First-principles data

Q: What does ωB97X-D3(BJ) give for the homogeneous gas reaction OsO4 + NH3 → OsO2(NH2O)(OH) (addition route)?
A: The Hirshfeld partial charge on the Os atom of the first reactant is 0.97 e, the internuclear distance of the reacting H–N bond in the second reactant is 1.01 Å and the Mayer bond order of the second reactant's reacting hydrogen–nitrogen bond is 1.00.

Q: What does r²SCAN give for polar o-Hf0.25Zr0.75O2 with 6.25% of the cations replaced by Ce (at zero stress, single quasirandom Zr23Hf7Ce2O64 supercell without domain walls, tensor axes: 1 long axis, 3 along P (P = 0 in fluorite)) (remark: not checked against measurements)?
A: The elastic tensor component C11 is 348 GPa, the elastic tensor component C22 is 385 GPa, the elastic tensor component C33 is 378 GPa, the elastic tensor component C23 is 129 GPa, the elastic tensor component C13 is 106 GPa and the elastic tensor component C12 is 137 GPa.

Q: What does PBEsol on rescaled r2SCAN geometries give for N bound to the Ir vacancy in iridium monosilicide (Pnma) (N with 3 Si and 1 Ir neighbors) (remark: not checked against measurements)?
A: The binding energy of interstitial nitrogen to the vacancy excluding ZPE (positive for attraction) is 1.78 eV and the energy released when the vacancy captures an interstitial N atom (positive if exothermic, with r²SCAN zero-point correction) is 1.79 eV.

Task: estimate the RPBE//r2SCAN+rVV10 result for the reaction Hf-N-H* + SiH2Cl2 → Hf-N-SiH2Cl* + HCl (next cycle's ligand exchange; following N-H* + HfCl4 → N-HfCl3* + HCl and then N-HfCl3* + NH3 → N-HfCl2(NH2)* + HCl and then N-HfCl2(NH2)* + NH3 → N-HfCl(NH2)2* + HCl and then N-HfCl(NH2)2* + NH3 → N-Hf(NH2)3* + HCl; the grafted Hf is bonded to one N and two NH2 of the surface) on β-Si3N4(0001) with 6.0 NH2 and 6.0 NH per nm² (1.50 nm² cell) (remark: not checked against measurements).
Answer: adsorption energy prior to reaction, negative for binding -0.83 eV and overall reaction energy at the best site found, separated reactants to separated products 0.05 eV

Task: estimate the r²SCAN result for Cl at the coincidence interface of Ir(111) with O-terminated α-quartz SiO2(0001) (most stable site, one solute atom per 0.83 nm², matched at 13:4 surface cells, rotated by 13.9°, SiO2 strained by -0.4% and -0.4%) (remark: an idealized interface, with no sites tried inside the SiO2; the partner has distorted).
Answer: shortest Cl–Ir interatomic distance involving the solute 2.33 Å, shortest Cl–O interatomic distance involving the solute 2.74 Å, Bader charge of solute Cl -0.34 e and atomic volume of the Cl solute (Voronoi) 17.6 Å³

Task: estimate the RPBE result for a substitutional C impurity at the Si site (C_Si) in hafnium disilicide (Cmcm) (Si (4c), 1NN: Si, 2.58 Å) (remark: not checked against measurements).
Answer: ΔE_f relative to the most stable C site (Hf-rich limit set by E_f = 0 for a native defect) 1.15 eV, ΔE_f relative to the most stable C site (Si-rich limit set by E_f = 0 for a native defect) 2.09 eV and relative formation energy of C (most stable site = 0) at chemical potentials midway between the two limits 1.15 eV

Task: estimate the r²SCAN result for selenium on an arsenic site at an antiphase domain boundary lying on (110) in aluminum arsenide (F-43m) (after shear displacement parallel to the boundary plane, starting from the ideal structure, defect charge q = +1) (remark: not checked against measurements).
Answer: ΔE_seg (site adjacent to the fault plane, nearest position, negative = segregation favored) 0.439 eV and ΔE_seg (most favorable site near the fault, negative = segregation favored) -0.058 eV

Task: estimate the rev-vdW-DF2//r2SCAN+rVV10 result for the reaction Si-H* + SiH3(NSi2H6) → Si-SiH3* + disilazane (ligand exchange on a hydrogen-ended surface) on Si(100)-(2×1):H (one H per dimer atom) (calculated in a cell of 1.18 square nanometers) (remark: not checked against measurements).
Answer: energy barrier relative to the adsorbed reactants 1.51 eV, ΔE_TS (vs. separated reactants) 1.02 eV, reverse activation energy relative to the adsorbed products 1.16 eV and overall energy barrier including desorption (largest rise from any state to a subsequent one) 1.51 eV

Q: What does rev-vdW-DF2 give for the Al(N(CH3)2)2F surface species on the Al-terminated (110) facet of Al3Ti?
A: The shortest adsorbate-to-substrate Al–Ti bond distance is 2.70 Å, the shortest bond between an Al atom of the adsorbate and an Al atom of the surface is 2.71 Å, the shortest adsorbate-to-substrate N–Al bond distance is 2.10 Å, the shortest adsorbate-to-substrate F–Al bond distance is 1.92 Å, the longest Al-N bond length in the adsorbate is 1.97 Å and the adsorbate C–N bond length is 1.48 Å.

Q: What does PBEsol give for S at the coincidence interface of Cu(111) with Ru(0001) (one solute atom per 0.72 nm², matched at 13:12 surface cells, rotated by 16.1°, Ru strained by -2.7% and -2.7%) (remark: not checked against measurements; an idealized interface, with no sites tried inside the Ru)?
A: The impurity segregation energy from substitutional solution in bulk copper, energetically most favourable site (negative if bound) is -0.59 eV.

Q: What does transition-state theory on ωB97M-V//r2SCAN+rVV10 give for the reaction O-H* + ZrCl4 → O-ZrCl3* + HCl on amorphous SiO2 with 4.1 OH per nm² (1.45 nm² cell, gas at 10 Pa) (remark: not checked against measurements; one patch of a glass that a learned potential made; the slab has a lower form)?
A: The Arrhenius activation energy for product desorption into the gas phase at 250 °C is 0.40 eV and the common logarithm of k_des in s⁻¹ for the volatile product at 250 °C is 11.7.

Q: What does r²SCAN give for CaLiSi2 (Pnma) (cell setting with b < a < c)?
A: The unit cell dimension a is 7.952 Å, the cell parameter along the b axis is 3.802 Å and the cell length c is 10.635 Å.
In the lab, it shows a = 7.98, b = 3.8, c = 10.69 Å (diffraction, on the paper's own axes).

Task: estimate the LDA on rescaled PBEsol geometries result for the [-111]-oriented step edge on the (211) face of molybdenum (Im-3m) (non-reconstructed (523) vicinal slab, 1 ML step height, 11.1 Å terrace width) (remark: the same calculation in r2SCAN+rVV10 missed its lab check).
Answer: formation energy per step-edge period 184 meV and step energy per unit length 68.4 meV/Å

Q: What does scalar-relativistic LDA give for a two-atom system of uncharged P and Cl in free space (pair energy minus the sum of the isolated-atom energies, lowest state found) (remark: not checked against measurements)?
A: The interaction energy at a separation of 1 Å is 70.39 eV, the interaction energy at a separation of 1.1 Å is 43.61 eV, the interaction energy at a separation of 1.2 Å is 25.52 eV, the interaction energy at a separation of 1.3 Å is 13.76 eV, the interaction energy at a separation of 1.4 Å is 6.277 eV and the interaction energy at a separation of 1.5 Å is 1.608 eV.

Task: estimate the rev-vdW-DF2//r2SCAN+rVV10 result for tricarbonyl(trimethylenemethane)ruthenium adsorbed on a full inhibitor layer of 1,2,4-triazole (bound by triazole → C2H3N3*; 3.8 per nm²), less one molecule per cell, on clean Ru(0001) (cell footprint 1.57 nm²) (remark: not checked against measurements; it binds more strongly between the inhibitors).
Answer: molecular E_ads, negative for exothermic adsorption -0.66 eV

Task: estimate the r2SCAN+rVV10 result for a ferroelectric Pca2_1 ZrO2(001) film sandwiched between O-terminated RuO2(100) electrodes under short-circuit conditions (8 cation planes thick, rutile RuO2 strained to fit the film, abrupt single-domain model, polarization counted from cubic fluorite, polarity named as it started, at the interface that the polarization points toward) (remark: not checked against measurements; the film's middle turned into the tetragonal phase; an electrode reconstructed; the film reconstructed here).
Answer: distance between the film's outermost cation plane and the first electrode plane 1.54 Å, interface-plane rumpling on the electrode side 0.84 Å, electrode Bader charge (half nearest the interface) -1.60 e/nm², mean O Bader charge (outermost O sites of the film) -1.11 e and maximum O–cation rumpling at the film's termination (positive for O outward) 1.47 Å

Q: What does r2SCAN+rVV10 give for HCHO adsorbed on TiN(111), with a full layer of NH in the places of the next N (coverage 1.08 per nm², intact) (remark: not checked against measurements; an idealized termination)?
A: The adsorption energy (negative if bound) is -0.26 eV.

Task: estimate the ωB97M-V/C-PCM//B3LYP-D4 with no outer waters result for the aqueous half-reaction [PtCl3(OH)3]²⁻ + 2 H⁺ + 2 e⁻ ⇌ [PtCl3(OH)]²⁻ + 2 H2O (remark: the same calculation in ωB97M-V/SMD missed its lab check).
Answer: standard redox potential (vs. SHE) 1.18 V

Task: estimate the r2SCAN+rVV10 result for single Hf atom on freestanding 1H-WS2 monolayer with two adjacent S vacancies in the top S layer (adsorbed from above) (remark: this method missed its lab check).
Answer: out-of-plane position relative to the sheet centre plane 1.99 Å

Task: estimate the rev-vdW-DF2 result for the reaction Zn(C2H5)(acac)* → Zn(acac)* + C2H5* on Ir(111) (acac: acetylacetonate) (remark: this method puts whole depositions too far uphill).
Answer: reaction energy E_rxn, non-interacting separate adsorbates -0.28 eV

Task: estimate the ωB97M-V//ωB97X-D3(BJ) result for the H⁻ + CHBr⁺ ion-pair channel of gas-phase CH2Br under electron impact (remark: not checked against measurements).
Answer: reaction threshold energy from thermochemistry at 0 K 12.57 eV

Q: What does PBEsol give for the Σ = 3 (110)/(114)[1-10] asymmetrical tilt boundary in CsCl-type IrAl (remark: not checked against measurements)?
A: The work of separation is 3.52 J/m².

Task: estimate the scalar-relativistic LDA result for an isolated pair of neutral Si and Ir atoms (lowest electronic state found, relative to the separate atoms) (remark: not checked against measurements).
Answer: interaction energy at a separation of 0.6 Å 839.5 eV, interaction energy at a separation of 0.7 Å 493.6 eV and interaction energy at a separation of 0.8 Å 300.8 eV

Q: What does ωB97M-V//ωB97X-D3(BJ) give for gaseous MoH(CO)2 (name: dicarbonylhydridomolybdenum) (remark: a ground state's spin is unsure)?
A: The cation relaxation energy (E_relaxed − E_neutral geometry) is -0.48 eV and the anion relaxation energy (E_relaxed − E_neutral geometry) is -0.33 eV.

Task: estimate the r²SCAN result for an O interstitial (O_i) in trinickel silicide (Pm-3m) (lowest-energy site, O coordinated by 1 Si and 3 Ni, O from H2O with H2 as by-product) (remark: not checked against measurements).
Answer: E_sol (no ZPE) 3.48 eV and E_sol (with ZPE) 3.29 eV

Task: estimate the r²SCAN result for H_i defect in amorphous Ga-Zn oxide, cation ratio Ga:Zn = 1:2 (N = 156 atoms, sample 1, E_F − E_CBM = 0, with respect to ½H2) (remark: a learned potential made the glass; the activation energy is too high, to judge by measurements).
Answer: E_f + E_m (lowest formation energy, long-range migration barrier), q = +1 0.51 eV

Q: What does ωB97M-V//ωB97X-D3(BJ) give for the gas-phase ion-pair formation e⁻ + i-C3F7CN → CF3CF(CF2)CN⁺ + F⁻ + e⁻ (parent molecule: heptafluoroisobutyronitrile) (remark: not checked against measurements)?
A: The reaction threshold energy from thermochemistry at 0 K is 11.11 eV.

Task: estimate the PBEsol ΔSCF on r2SCAN+rVV10 geometries result for a C atom (bonded to 2 O and C) of intact adsorbed acetic acid on bare Co(0001) (coverage 1.19 per nm²) (remark: not checked against measurements).
Answer: C 1s core-level shift relative to C bonded to 2 O and one C in gas-phase AcOH after adding the work function of the adsorbate-free surface -2.57 eV

Task: estimate the PBEsol result for a 5-atom Au cluster on bare β-Mo2N(001) (lowest form found, unreacted with the surface) (remark: the same calculation in r2SCAN+rVV10 missed its lab check).
Answer: energy gain per atom on clustering of isolated adatoms (positive if clustering is favourable) 0.02 eV, energy required to detach a single atom from the cluster onto the bare surface as an isolated adatom 0.48 eV, energy per atom relative to the bulk metal -0.26 eV, mean adsorption energy per atom relative to free atoms (positive = exothermic) 3.99 eV and energy required to break up into separate 3- and 2-atom clusters on the surface 2.49 eV

Task: estimate the transition-state theory on r2SCAN+rVV10 result for MoO2Cl2 adsorbed on a full inhibitor layer of butylphosphonic acid (bound by BuPO3H2 → PC4H10O3* + ½ H2; 5.4 per nm²), less one molecule per cell, on bare W(110) (1.48 nm² cell, gas at 10 Pa) (remark: not checked against measurements; it binds more strongly between the inhibitors; the adsorbed precursor is ionized, so this holds only at about one per cell; the reference layer relaxed to a lower form; with estimated vibrations).
Answer: log10 of the fractional coverage of physisorbed or chemisorbed intact molecules in equilibrium with the gas at 400 °C, not counting reactions -2.2

Task: estimate the RPBE result for a single Mn adatom on θ-TaN(0001), with a full layer of NH in the places of the next N (remark: the same calculation in r2SCAN+rVV10 missed its lab check on metal adatoms; an idealized termination).
Answer: E_ad, free-atom reference (negative for exothermic adsorption) -1.761 eV

Q: What does transition-state theory on optB88-vdW//r2SCAN+rVV10 give for the reaction [C4H9S]* + Hf(NMe2)4 → NMe2* + [C4H9S]Hf(NMe2)3 (Hf(NMe2)4 = tetrakis(dimethylamido)hafnium) at a full inhibitor layer of butanethiol (bound by BuSH + OH* → C4H9S* + H2O; 3.0 per nm²) on hydroxylated m-ZrO2(-111) slab carrying 4.5 bridging OH per nm² (A = 1.33 nm², P = 10 Pa) (remark: not checked against measurements; no saddle was found; the products lie above the transition state; with estimated vibrations)?
A: The log10 of the reactive uptake coefficient at 250 °C is -8.3.